Simulation summary

Calculations on LiAu2BiCl6 (R-3) with DFT-PBEsol yield an atomic volume of 23.8 Å3/atom.
Calculations on magnesium boronitride (P4/mmm) (-1% uniaxial strain along [001]) with DFT-PBEsol yield an atomic volume of 10.6 Å3/atom. Measurements on unstrained Mg3BN3 (P63/mmc) find a volume of 12.46 Å³/atom (diffraction).
With DFT-r2SCAN, we obtain for nickel monogermanide (P213) an atomic volume of 12.7 Å3/atom. Measurements on NiGe (Pnma) find a volume of 13.40 Å³/atom (diffraction).
With r2SCAN+SOC, we obtain for Al2Rh (C2/m) an atomic volume of 14.4 Å3/atom.
Calculations on Al3B2P4Sb (R3m) with DFT-HSE06 yield an atomic volume of 18.1 Å3/atom.
Calculations on Li3SbSe2Te2 (Cmm2) with DFT-HSE06 yield an atomic volume of 35.6 Å3/atom.
Calculations on BiPTe2I2 (Pm) with rVV10 yield an atomic volume of 35.8 Å3/atom.
Calculations on V2Al5Zn (Cmmm) with DFT-PBEsol yield an atomic volume of 14.3 Å3/atom.
With DFT (LDA), we obtain for Pd2Ge (I4/mmm) an atomic volume of 15.8 Å3/atom.
With SevenNet-l3i5 (machine-learned potential), we obtain for rutile germanium(IV) oxide (+0.8% uniaxial strain along [001]) an atomic volume of 9.7 Å3/atom. When unstrained GeO2 (P42/mnm) is measured, the volume is 9.26 Å³/atom (diffraction).
Calculations on 2H-molybdenum(IV) telluride (P63/mmc) (-0.5% uniaxial strain along [0001]) with DFT (LDA) yield an atomic volume of 23.6 Å3/atom. In experiments on unstrained MoTe2 (P63/mmc), the volume is 24.96 Å³/atom (diffraction).
With MEAM (force field), we obtain for Pt2Cu3 (R-3m) (-2.4% biaxial strain in the (0001) plane) an atomic volume of 13.2 Å3/atom.
With MACE-MPA-0+D3(BJ) (machine-learned potential), we obtain for Na2AcLuSe4 (P2/m) an atomic volume of 26.1 Å3/atom.
With PET-OMat-S (machine-learned potential), we obtain for CaMg2CdO4 (Cmmm) (-1.5% biaxial strain in the (001) plane) an atomic volume of 11.9 Å3/atom.
Calculations on CsCl-type ScRu with MS0 yield an atomic volume of 16.4 Å3/atom. Experiment gives it a volume of 16.43 Å³/atom (diffraction).
Calculations on AlBN2 (Pmn21) with DFT-r2SCAN yield an atomic volume of 8.0 Å3/atom.
Calculations on GeSi2C3 (Cm) (+1% biaxial strain in the (001) plane) with DFT-r2SCAN yield an atomic volume of 11.5 Å3/atom.
With DFT-HSE06, we obtain for Cd5S3Te2 (I-4m2) (-2.25% uniaxial strain along [001]) an atomic volume of 29.0 Å3/atom.
With AM05, we obtain for W4SiC2P (P-6m2) an atomic volume of 12.5 Å3/atom.
Calculations on SrB2Se4 (Cccm) with DFT-PBEsol yield an atomic volume of 21.9 Å3/atom.
With DFT-r2SCAN, we obtain for BaSrLaHfO6 (Cm) an atomic volume of 16.2 Å3/atom.
With DFT-r2SCAN, we obtain for TaW2Mo2 (I4/mmm) an atomic volume of 16.2 Å3/atom.
Calculations on ZnRuGa (Cmcm) with DFT-r2SCAN yield an atomic volume of 13.8 Å3/atom.
Calculations on YRhCoP2 (I-4m2) with DFT-PBEsol (remark: not the ground state) yield an atomic volume of 14.3 Å3/atom.
Calculations on KLi2Sb (Fm-3m) with DFT-HSE06 yield an atomic volume of 23.2 Å3/atom.
Calculations on Ga4P2AsSb (P3m1) with AM05 yield an atomic volume of 22.8 Å3/atom.
Calculations on TeSe2 (R-3m) with DFT (LDA) yield an atomic volume of 25.9 Å3/atom.
With DFT (LDA), we obtain for Ti4NiGaC2 (P-6m2) an atomic volume of 12.3 Å3/atom.
With DFT-PBEsol, we obtain for Y2In3Ga3As8 (P3m1) an atomic volume of 27.1 Å3/atom.
With DFT-PBEsol, we obtain for RbLiBr2 (P4/nmm) an atomic volume of 30.0 Å3/atom. Measurements on RbLiBr2 (Cmcm) find a volume of 31.56 Å³/atom (diffraction).
Calculations on SnGe2SiO8 (Immm) with DFT-PBEsol yield an atomic volume of 9.7 Å3/atom.
Calculations on Ti2Ag (I4/mmm) (-1.5% uniaxial strain along [001]) with TM yield an atomic volume of 16.8 Å3/atom.